Compound & Symmetry & System & Method & Remark & Calculated electronic band gap [eV] & measured \\
\hline
Li2SrTiO4 & I-42m & on the lattice of Li2BaTiO4 & HSE06 & - & 6.21 & - \\
Ga2Al2In3P7 & Imm2 & - & HSE06 & - & 2.24 & - \\
Sr₂HgGe (strontium mercury germanide) & I4/mmm & - & MS-B86bl & doubtful: the gap is so narrow that the bands may be crossed or inverted & 0.02 & - \\
AuK₂Br₂Cl₂ & Cmmm & -1.5% equibiaxial strain in (001) & HISS+SOC & - & 0.00 & - \\
NaInZrSe3 & P21/m & - & r2SCAN+rVV10 & - & 0.35 & - \\
HgCd₃S₂Se₂ & R3m & - & r2SCANh & - & 1.15 & - \\
HfO₂ (hafnium oxide) & P4₂/nmc & -3.6% equibiaxial strain in (001) & r²SCAN & - & 5.27 & unstrained HfO2 (phase not stated): band gap 5.65 eV (300 K) \\
Zn₃S₂Se & Imm2 & - & vdW-DF3-opt1 & - & 1.68 & - \\
Sr3Ca3SiS8 & R-3m & - & HSE06 & - & 2.14 & - \\
CdRbClBr₂ & P2₁/m & -0.75% equibiaxial strain in (001) & HSE06 & - & 4.25 & - \\
cubic zinc peroxide & - & -1.5% equibiaxial strain in (001) & HSE06 & - & 4.41 & ZnO2 (Pa-3): band gap 4.6 eV (nanostructure, optical absorption) \\
LaGaF6 & Fm-3m & - & r²SCAN & - & 7.52 & - \\
Ta₂Au₂In intermetallic & I4/mmm & - & HSE06 & - & 0.00 & - \\
BeCu₂PbTe₄ (beryllium copper lead telluride) & I4̄ & - & HSE06 & - & 0.00 & - \\
La₂CdSi (lanthanum cadmium silicide) & Pmmm & - & r²SCAN & - & 0.00 & - \\
BSiPN₄ & R3 & - & sX-LDA & - & 5.33 & - \\
Rb2SrOsO6 & Fm-3m & on the lattice of K2SrOsO6 & HSE06 & - & 2.12 & - \\
MgTe & R-3m & +2% uniaxial strain along [11-20] & r2SCAN+rVV10 & - & 2.33 & unstrained MgTe (phase not stated): band gap 3.6 eV \\
LiYAuIn & F-43m & on the lattice of LiYAuAl & r²SCAN & - & 0.31 & - \\
CdSrOSe & P6₃mc & constrained to the BaCdOSe lattice & DD-RSH-CAM & - & 2.98 & - \\
MnRu2Sn & Fm-3m & - & HISS & not the ground state & 0.00 & - \\
ZrIrSb & F-43m & -3.6% biaxial strain in the (001) plane, other dimensions held & HSE03 & - & 1.88 & unstrained ZrIrSb (F-43m): optical gap 1.9 eV (diffuse reflectance) \\
GaAl₂As₃ (gallium aluminum arsenide) & Imm2 & under 1 GPa & B3PW91 & - & 2.49 & - \\
YCu2Sn & I4/mmm & on the lattice of YRh2Sn & HSE06 & - & 0.00 & - \\
InTaO4 & Cmmm & +2% uniaxial strain along [100] & DD-RSH-CAM & - & 4.89 & - \\
Ge3Si2C & P3m1 & +1% biaxial strain in the (10-10) plane & HSE06 & - & 0.00 & - \\
B3 beryllium telluride & - & ε_[001] = +1%, uniaxial & DD-RSH-CAM & - & 2.85 & unstrained BeTe (zinc blende, F-43m): band gap 2.8 eV (300 K, indirect, optical reflection) \\
AgMn2InTe4 & I-42m & +1.5% biaxial strain in the (001) plane, other dimensions held & DD-RSH-CAM & - & 2.04 & - \\
La₂Y₂PSbBi₂ & P2/m & - & HSE06 & - & 0.00 & - \\
NiAu intermetallic & P4/nmm & under 6 GPa & LDA & - & 0.00 & - \\
Ag₂MgGeS₄ & I4̄ & - & HSE06 & - & 2.43 & - \\
LT-PtTiGe & - & +3% equibiaxial strain in (110), other strain components zero & GLLB-SC & - & 1.21 & - \\